Simulation summary

At the MACE-MPA-0 (machine-learned potential) level, TaZrSi (Ima2) shows a formation energy of -0.63 eV per atom.
At the LDA level, SnPbSeTe (P4/mmm) ([110], [001] shear strain component = +3.6%) shows an energy relative to the unstrained cell of 2.168 meV/atom and a shear stress of 0.664 GPa.
At the PBE+D2 level, AlSc<sub>5</sub>N<sub>6</sub> (P31m) (in the In<sub>5</sub>AlN<sub>6</sub> lattice) shows a theoretical smallest direct gap of 2.947 eV.
According to HSE06@PBE, MgBa<sub>2</sub>Cl<sub>4</sub>I<sub>2</sub> (I4/mmm) has a theoretical smallest direct gap of 4.658 eV.
Measurements on HfSi2 (Cmcm) find a volume of 16.23 Å³/atom (diffraction). At the r2SCAN level, HfSi<sub>2</sub> (Fm-3m) shows a volume of 20.2 Å³ per atom.
At the PBEsol level, ZrSi2N4 (R3m) (+3.6% biaxial strain in the (0001) plane, other dimensions held) shows an energy relative to the unstrained cell of 41.52 meV/atom and a mean in-plane stress, positive in tension of 16.15 GPa.
At the PBEsol level, ordered Sn<sub>0.5</sub>Si<sub>0.5</sub>O<sub>2</sub> (P2<sub>1</sub>) (+1% (001) biaxial strain) shows a lattice constant a of 5.309 Å, a lattice constant b of 8.940 Å, a lattice constant c of 5.289 Å, a density of 3.200 g/cm³, a mean distance to the nearest neighbour of 1.677 Å and a shortest distance from Si to its first shell of neighbours of 1.614 Å.
According to rev-vdW-DF2, Sn<sub>2</sub>CGe (P-4m2) (remark: doubtful: it includes the strain energy of another functional's geometry) has a formation energy of 0.62 eV per atom.
At the PBE0 level, CaInNH2 (P-6m2, #187) (at a pressure of 3 GPa) shows a theoretical band gap of 2.27 eV.
According to HSE06, a nanosheet of Cd<sub>2</sub>Mg<sub>2</sub>I<sub>5</sub>Cl<sub>3</sub> (both in-plane lattice constants changed by +4%) has an ionization energy of 7.03 eV.
According to MACE-MPA-0 (machine-learned potential), TiZrLa<sub>2</sub>O<sub>7</sub> (Cmc2<sub>1</sub>) has a bulk modulus of 116 GPa.
Experimentally, Ga2O3 (corundum, R-3c) has a highest zone-centre phonon of 686.7 cm⁻¹ (film, Raman scattering). At the PBEsol level, alpha-Ga<sub>2</sub>O<sub>3</sub> (+1.2% (0001) biaxial strain) (remark: without LO-TO splitting) shows a highest zone-center phonon of 655 cm⁻¹.
At the PBEsol level, CoPd (P-6m2) shows a volume of 12.8 Å³ per atom.
According to optB88-vdW, ordered In<sub>0.5</sub>Al<sub>0.5</sub>As (P3m1) (uniaxial strain ∥ [0001]: +2.4%) has a theoretical smallest direct gap of 0.312 eV.
According to PBE, Cu<sub>2</sub>MgO<sub>4</sub> (I4<sub>1</sub>/a) has a volume of 10.0 Å³ per atom.
According to PET-OMat-S (machine-learned potential), Ti<sub>2</sub>SrBaO<sub>6</sub> (I4mm) has a volume of 12.9 Å³ per atom.
At the PBE level, a sheet of LaNbSe6 shows a formation energy of -0.85 eV per atom.
At the PBEsol level, Sc<sub>7</sub>YN<sub>8</sub> (Cmmm) shows a theoretical band gap of 0.00 eV.
According to GFN1-xTB (tight binding), ordered Hf<sub>0.25</sub>Ti<sub>0.75</sub>O<sub>2</sub> (Immm) (+3.6% (001) biaxial strain) has a hole mass (harmonic mean over directions) of 0.836 m_e, an energy relative to the unstrained cell of 25.69 meV/atom and a mean in-plane stress, positive in tension of 10.68 GPa.
According to GFN1-xTB (tight binding), InGaPAs (P-4m2) (-0.75% biaxial strain in the (001) plane) has a volume of 24.4 Å³ per atom.
At the rigid-ion Morse (force field) level, Zr<sub>2</sub>SrBaO<sub>6</sub> (P4/mmm) shows a bulk modulus of 181 GPa.
According to PBEsol, MnVAsP (P3m1) (at 1.5 GPa) has a density of states within about 0.2 eV of the Fermi level of 0.701 states/eV per atom, a mean Fermi velocity of 2.292 10⁵ m/s, a spin polarisation near the Fermi level of 1.42 % and a largest spin moment on one atom of 1.756 μB.
According to PBEsol, InLi<sub>2</sub>Sb (P4/mmm) (+1.6% (001) biaxial strain) (remark: doubtful: the k-mesh, or the interpolation on it, may be too coarse) has an energy relative to the unstrained cell of 2.212 meV/atom and a mean in-plane stress, positive in tension of 1.299 GPa.
According to r2SCAN, Nb<sub>2</sub>Ti<sub>3</sub>N<sub>5</sub> (Immm) (ε<sub>biax</sub> = +2% in the (001) plane, all other strains zero) has a density of states within about 0.2 eV of the Fermi level of 0.478 states/eV per atom and a mean in-plane stress, positive in tension of 12.79 GPa.